First-principles data

## Al3PSb2 (space group Imm2), +3% isotropic strain within the (001) plane
DFT-r2SCAN results
maximum distance from Sb to its first-shell neighbors: 2.712 angstrom
lattice strain perpendicular to the (001) planes: -2.977 %

## arsenic triselenide (space group P-3m1)
PBEsol+D3 results
average volume per atom: 23.1 Å³/atom
lab value: As2Se3 (P21/c): volume = 25.93 Å³/atom (diffraction)

## KGeSb (space group R3m)
DFT-HSE06 results
calculated minimum direct band gap: 0.814 eV

## YLiS2 (space group P3m1)
DFT-PBEsol results
C13: 24.07 GPa
C33: 77.93 GPa
C44: 2.78 GPa
Poisson's ratio (Hill): 0.365

## cubic boron arsenide
DFT-r2SCAN results
a-axis lattice constant: 4.784 angstrom
ρ_calc: 5.201 g/cm³
average nearest-neighbor distance: 2.071 angstrom
minimum pair distance r_min around B sites: 2.071 angstrom
lab value: a = 4.783 Å (zincblende, single crystal), density = 5.22 g/cm³

## D019 GaFe3
MS-B86bl results
net magnetization: 1.74 μB per atom

## Ru3CN2 (space group Amm2)
vdW-DF2 results
density of states within about 0.2 eV of the Fermi energy: 0.703 states/eV per atom

## B1 lithium fluoride
PET-OMAD-S (machine-learned potential) results
average volume per atom: 8.0 Å³/atom
lab value: volume = 8.17 Å³/atom (diffraction)

## MgBaSb (space group I4/mmm)
SCAN results
density of states within about 0.2 eV of the Fermi energy: 0.163 states/eV per atom

## Mn3ZnC (space group Pm-3m), +2.4% biaxial strain in the (110) plane
DFT-HSE06 results
net magnetization: 2.22 μB per atom
lab value: unstrained Mn3ZnC (cubic perovskite, Pm-3m): saturation moment per atom = 0.942 μB (ferromagnetic cubic phase, extrapolated from 231 K)

## MoLi3O3F3 (space group R3), at 1.5 GPa
DFT-r2SCAN results
lowest zone-center optical phonon frequency (negative if imaginary): 169.1 1/cm
average electronic part of the relative permittivity: 2.878
n_avg (long-wavelength limit, mean over directions): 1.696
double refraction (ne − no): -0.137

## SnAl2HgBr4 (space group C2/m)
DFT-PBEsol results
ρ_calc: 4.777 g/cm³
average nearest-neighbor distance: 2.693 angstrom
a-axis lattice constant: 14.23 angstrom
unit-cell edge length b: 3.954 angstrom
unit-cell edge length c: 9.319 angstrom
interaxial angle β in the conventional cell: 113.3 degrees